Compound; Symmetry; Case; Theory; Remark; Result; measured
HfZr3Nb2N6; P-6m2; Sn substituting for Zr (site 1 of 2), 8.33% Sn; r2SCAN; -; density of electronic states g(E) within roughly 0.4 eV on either side of the Fermi level 0.322 states/eV per atom; -
ordered Ga0.5Al0.5Sb; No. 6; -; r2SCAN; -; "theoretical largest gap near EF 0.780 eV; theoretical energy gap between occupied and unoccupied states 0.780 eV"; -
SrPbHfTiO6; No. 82; -; PBEsol; -; volume per atom 12.8 A^3/atom; -
CoNiGeSi; Pmm2; (110) surface, 8.9 Å film; WC; doubtful: the cells may differ in a second way, such as a distortion that only some of them made, so their differences needn't come from the stated change; work function 4.85 eV; -
LuSi2NbO8; No. 119; -; PBEsol; doubtful: it includes the strain energy of another functional's geometry; ΔEf -2.93 eV atom⁻¹; -
YCo2B2; No. 139; -; PET-OMat-S (machine-learned potential); -; volume per atom 11.9 A^3/atom; volume 11.84 Å³/atom (diffraction)
Mg3ZnGe2Si2N8; No. 1; -; PET-OMat-S (machine-learned potential); -; volume per atom 11.4 A^3/atom; -
ordered W0.5Mo0.5O3; No. 31; 2D sheet, 2 layers; LDA; -; CBM depth below vacuum 7.93 eV; -
1T-SnSe2; No. 164; -; PBE+D3(BJ); -; volume per atom 25.5 A^3/atom; volume 25.74 Å³/atom (diffraction)
B2 MgAu; -; neutral Au_Mg defect, 32-atom cell, Mg-rich; PET-MAD-S 1.6 (machine-learned potential); -; formation energy 2.09 eV; -
BiSbTe3; No. 160; 2D sheet, 2 layers; PBEsol+D3(BJ); -; VBM depth below vacuum 4.89 eV; -
Pt3Au; No. 15; -; PBEsol; -; ΔEf 0.05 eV atom⁻¹; -